Compound, Symmetry, Case, Method, Remark, Result, experimental value
Ag₅CuSn₂, Pmm2, -, GGA-PBEsol, -, density of states within about 0.2 eV of the Fermi energy 0.295 states/eV per atom, -
Ga4TeSeS2, P3m1, +0.8% biaxial strain in the (0001) plane, PBE+D3(BJ), -, a-axis length 3.807 Å; length of lattice vector c 31.32 Å; ρ_calc 4.643 g/cc; nearest-neighbor distance averaged over all atoms 2.456 Å; min. S–1NN distance 2.413 Å; longest S–X distance (X = first-shell neighbor) 2.414 Å, -
TaNbMo₂Co₈, P3m1, +2% [11̄00] uniaxial strain, GGA-PBE, doubtful, net magnetic moment μ 0.3 μB/atom, -
Li₂TaNbO₆, Pmm2, -, MACE-MPA-0 (machine-learned potential), without LO-TO splitting, ω_max(Γ) 842 cm^-1, -
Zr₄CN₃, Pm3̄m, -, GGA-PBE, -, density of states within about 0.2 eV of the Fermi energy 0.300 states/eV per atom; VRH shear modulus G 159.2 GPa; Hill Young's modulus EH 392.3 GPa; elastic constant C11 518.3 GPa; elastic constant C12 107.3 GPa; elastic constant C44 134.0 GPa, -
Ni3Fe, Fm-3m, -, r²SCAN, -, net magnetic moment μ 1.2 μB/atom, "Ni3Fe (Cu3Au type, Pm-3m): saturation moment per atom = 1.2 μB (0 K, ordered state)"
La₂VMoN₄, P6̄m2, -, GGA-PBEsol, -, a-axis length 3.066 Å; length of lattice vector c 11.89 Å; ρ_calc 8.250 g/cc; nearest-neighbor distance averaged over all atoms 2.211 Å; min. N–1NN distance 2.106 Å; longest N–X distance (X = first-shell neighbor) 2.574 Å, -
cubic perovskite CsCaF₃, Pm3̄m, -, GW (G₀W₀@PBE), -, theoretical bandgap 10.5 eV, -
MgCuO₂, P4mm, -, rev-vdW-DF2, doubtful, density of states within about 0.4 eV of the Fermi energy 0.333 states/eV per atom, -
NbMo2ReS8, -, "sheet, +3% biaxial strain in its plane", GGA-PBEsol, -, ionization potential (IP) 5.5 eV, -
antifluorite Rb2S, Fm-3m, at 3 GPa, optB88-vdW, -, cell volume per atom 34 Å³ per atom, Rb2S (Fm-3m) at ambient pressure: volume = 37.31 Å³/atom (diffraction)
LaFe₁₂B₆, R3̄m, -, GGA-PBE, -, maximum spin magnetic moment on a single atom 2.090 μB, "ordered moment = 0.43 μB (SrNi12B6 type, for Fe, 1.5 K, amplitude-modulated structure, both Fe sites)"
Mn₃Co₆Ga₂Sn, P3̄m1, in the Mn₃Co₆Ga₂Ge lattice, GGA-PBEsol, -, nearest-neighbor distance averaged over all atoms 2.388 Å; average distance from the Sn site to its 8 nearest neighbors 2.483 Å, -
Ta₅TiC₆, C2/m, -, PET-MAD-S 1.6 (machine-learned potential), -, B0 253 GPa, -
CaZrIr₆Si₄, P6/mmm, pressure: 9 GPa, GGA-PBE, -, cell volume per atom 16 Å³ per atom, -
anti-K2NiF4-type Ca₄Bi₂O, -, +3% [001] uniaxial strain, GGA-PBEsol, -, frequency of the lowest Γ-point optical mode (negative values denote imaginary frequencies) -72.42 cm^-1, -
CuGaSSe, Cc, (100) in-plane biaxial strain of +1.2%, AM05+U, -, electron band mass 0.13 m_0, -
TaMo₃C₄, Pm3̄m, in the TaV₃C₄ lattice, r²SCAN, doubtful, density of states within about 0.2 eV of the Fermi energy 0.489 states/eV per atom, -
PtNiSi₂, Pmn2₁, -, vdW-DF-cx, -, cell volume per atom 14 Å³ per atom, -
Mg2SSe, P-4m2, +1.2% biaxial strain in the (001) plane, DFT-LDA, -, cell volume per atom 24 Å³ per atom, -
RuNi₃Si₄, Pm, -, r2SCAN+rVV10, -, theoretical bandgap 0.0 eV, -
ordered MoSe₀.₅S₁.₅, -, "2D sheet, in-plane strain: -1.6%, biaxial", CHGNet 0.3.0 (machine-learned potential), -, "energy difference ΔE with respect to the unstrained lattice 8.490 meV atom⁻¹; average in-plane stress σ2D (+ tensile, − compressive) -2.744 N/m", -
ordered Sn₀.₁₂₅Si₀.₈₇₅C, R3m, (0001) in-plane biaxial strain of +1%, PET-OMat-S+D3(BJ) (machine-learned potential), -, cell volume per atom 11 Å³ per atom, -
TiZr₂Al, Fm3̄m, in the HfZr₂Al lattice, GGA-PBE, -, nearest-neighbor distance averaged over all atoms 3.004 Å; average distance from the Ti site to its 8 nearest neighbors 3.004 Å, -
Ti3Ag, Pm-3m, "+2% biaxial strain in the (001) plane, other dimensions held", GGA-PBE, -, density of states within about 0.2 eV of the Fermi energy 1.703 states/eV per atom; average Fermi velocity 1.609 10⁵ m/s; spin polarization ratio near the Fermi energy -17.29 %; maximum spin magnetic moment on a single atom 0.283 μB; energy difference ΔE with respect to the unstrained lattice 9.037 meV atom⁻¹; average in-plane stress (tensile positive) 4.391 GPa, -
InS, P6₃/mmc, -, PBE+D3(BJ), -, E_form -0.6 eV/atom, InS (Pnnm): formation enthalpy = -33 kcal/mol (298 K)
Lu₂Ge₂O₅, P3̄m1, pressure: 4 GPa, GGA-PBEsol, -, theoretical bandgap 0.6 eV, -
ZrPtS4, P2/m, +1.5% uniaxial strain along [010], PET-MAD-S 1.6+D3(BJ) (machine-learned potential), -, energy difference ΔE with respect to the unstrained lattice 2.157 meV atom⁻¹; σ_uniaxial (tensile > 0) 2.218 GPa, -
InBN2, P3m1, at 6 GPa, DFT-LDA, -, theoretical bandgap 0.9 eV, -
InGaSb2, P3m1, -, GGA-PBE, -, a-axis length 4.533 Å; length of lattice vector c 7.477 Å; ρ_calc 5.341 g/cc; nearest-neighbor distance averaged over all atoms 2.745 Å, -
Mg₃Ag₁₃, P4mm, (001) in-plane biaxial strain of -3%, EAM (force field), -, energy difference ΔE with respect to the unstrained lattice 7.552 meV atom⁻¹; average in-plane stress (tensile positive) -2.604 GPa, -
KAgH₂O₂, Pm, -, GGA-PBEsol, -, "ρ_calc 3.845 g/cc; nearest-neighbor distance averaged over all atoms 1.456 Å; a-axis length 3.060 Å; lattice parameter b 4.117 Å; length of lattice vector c 6.378 Å; ∠(a, c) of the conventional cell 103.4 deg", -